Computed values

When the (001) surface of HfBa$_2$O$_4$ (I4/mmm) (13.5 Å slab) is calculated with DFT-PBE, the E$_{vac}$ − E$_{VBM}$ is 3.61 eV.
When the (11-20) surface of SrBaPI (R3m) (4.6 Å slab) is calculated with DFT-PBEsol, the E$_{vac}$ − E$_{VBM}$ is 3.28 eV.
We ran DFT-PBE on the (11-20) surface of CuPt-ordered Ga$_2$PAs (R3m) (6.0 Å slab) and found that its E$_{vac}$ − E$_{VBM}$ is 5.19 eV.
We ran DFT-PBEsol on the (100) surface of Ga4AlPAs4 (I-4m2) (8.0 Å film) and found that its E$_{vac}$ − E$_{VBM}$ is 5.10 eV.
When the (010) surface of orthorhombic InLiSe$_2$ (4.3 Å slab) is calculated with PBEsol+D3, the E$_{vac}$ − E$_{VBM}$ is 6.28 eV.
We ran r²SCAN+D3(BJ) on the (11-20) surface of KO3Cl phase II (R3m) (14.3 Å film) and found that its E$_{vac}$ − E$_{VBM}$ is 6.69 eV.
We ran DFT-r2SCAN on a sheet of Janus SnSSe (P3m1) (3 layers) (remark: doubtful) and found that its E$_{vac}$ − E$_{VBM}$ is 5.99 eV.
Measurements on SiO2 (amorphous) find an ionisation energy of 9.4 eV. We ran revTPSS on the (100) surface of SiO2 (P21) (8.7 Å film) and found that its E$_{vac}$ − E$_{VBM}$ is 8.30 eV.
When the (100) surface of SnHfSr$_2$O$_6$ (I4/m) (8.7 Å slab) is calculated with DFT-HSE06, the E$_{vac}$ − E$_{VBM}$ is 6.96 eV.
We ran DFT-PBEsol on the (100) surface of LiAg3Cl4 (C2/m) (6.4 Å film) and found that its E$_{vac}$ − E$_{VBM}$ is 5.91 eV.
Experimentally, ZnO (P63mc) has an ionisation energy of 7.7 eV (hole-blocking layer, quoted as HOMO level). When the (110) surface of rock-salt ZnO (9.0 Å slab) is calculated with DFT-r2SCAN, the E$_{vac}$ − E$_{VBM}$ is 5.28 eV.
We ran HSE06@PBE on the (010) surface of SiGeO4 (Cmmm) (12.4 Å film) and found that its E$_{vac}$ − E$_{VBM}$ is 9.16 eV.
We ran WC on a sheet of Zr2Pt2SeS7 (remark: doubtful) and found that its E$_{vac}$ − E$_{VBM}$ is 6.22 eV.
When TiO2 (anatase, I41/amd) is measured, the ionisation energy is 7.3 eV (valence band maximum relative to vacuum). We ran WC on the (110) surface of anatase TiO$_2$ (I4$_1$/amd) (5.4 Å slab) and found that its E$_{vac}$ − E$_{VBM}$ is 7.27 eV.
We ran DFT-r2SCAN on the (010) surface of PtPdSe4 (P21/c) (11.8 Å film) and found that its E$_{vac}$ − E$_{VBM}$ is 4.71 eV.
We ran PBE+D3(BJ) on the (10-10) surface of hexagonal ZnLiSb (P6$_3$mc) (15.5 Å slab) and found that its E$_{vac}$ − E$_{VBM}$ is 4.24 eV.
When the (100) surface of TiLaKO$_4$ (P4/nmm) (3.8 Å slab) is calculated with DFT-PBEsol, the E$_{vac}$ − E$_{VBM}$ is 5.35 eV.
We ran HSE06@PBE on a sheet of SnPtS2Se2 (Pm) (2 layers) (remark: doubtful) and found that its E$_{vac}$ − E$_{VBM}$ is 5.81 eV.
We ran HSE06@PBE on the (11-20) surface of alpha-NaFeO2-type HfSrN$_2$ (9.9 Å slab) and found that its E$_{vac}$ − E$_{VBM}$ is 3.29 eV.
When a 2D sheet of PtSnS$_4$ (C2/m) (layer number N = 1) is calculated with DFT-PBE, the E$_{vac}$ − E$_{VBM}$ is 6.28 eV.
In experiments on CdTe (F-43m), the ionisation energy is 5.8 eV. We ran DFT-HSE06 on the (11-20) surface of hexagonal CdTe (P6$_3$mc) (6.9 Å slab) and found that its E$_{vac}$ − E$_{VBM}$ is 5.94 eV.
When the (100) surface of LiInO2 (I41/amd) (6.5 Å film) is calculated with DFT-PBEsol, the E$_{vac}$ − E$_{VBM}$ is 5.50 eV.
We ran DFT (LDA) on a 2D sheet of BiSbTe$_3$ (R3m) (2 layers thick) and found that its E$_{vac}$ − E$_{VBM}$ is 5.12 eV.
When the (100) surface of melilite-type La$_2$Si$_3$N$_4$O$_3$ (7.8 Å slab) is calculated with DFT-PBEsol, the E$_{vac}$ − E$_{VBM}$ is 3.90 eV.
In the lab, the (110) surface of GaP (F-43m) shows an ionisation energy of 5.95 eV ((110) face). When the (110) surface of cubic GaP (15.6 Å slab) is calculated with DFT (LDA), the E$_{vac}$ − E$_{VBM}$ is 5.40 eV.
When the (110) surface of InN (F-43m) (10.7 Å slab) is calculated with PBE+D3(BJ), the E$_{vac}$ − E$_{VBM}$ is 5.19 eV.
We ran r²SCAN+rVV10 on the (0001) surface of SiSn (P-6m2) (H-terminated 21.1 Å slab) and found that its E$_{vac}$ − E$_{VBM}$ is 4.52 eV.
When the (10-10) surface of K2TiF6 (P-3m1) (14.8 Å film) is calculated with DFT-PBEsol, the E$_{vac}$ − E$_{VBM}$ is 7.44 eV.
When the (110) surface of zinc-blende CuCl (F-43m) (7.7 Å film) is calculated with DFT-PBE (remark: doubtful: the cells may differ in a second way, such as a distortion that only some of them made, so their differences needn't come from the stated change), the E$_{vac}$ − E$_{VBM}$ is 5.25 eV.
When the (001) surface of Al$_2$Si$_2$O$_7$ (C2/c) (13.2 Å slab) is calculated with DFT-PBE, the E$_{vac}$ − E$_{VBM}$ is 6.53 eV.
In the lab, WS2 (R3m) shows an ionisation energy of 5.74 eV (film, 1 layer). We ran DFT (LDA) on a 2D sheet of rhombohedral WS$_2$ (2 layers thick) (remark: doubtful) and found that its E$_{vac}$ − E$_{VBM}$ is 5.44 eV.
When a 2D sheet of WSeTe (P6$_3$mc) (3 layers thick) is calculated with rVV10 (remark: doubtful), the E$_{vac}$ − E$_{VBM}$ is 5.42 eV.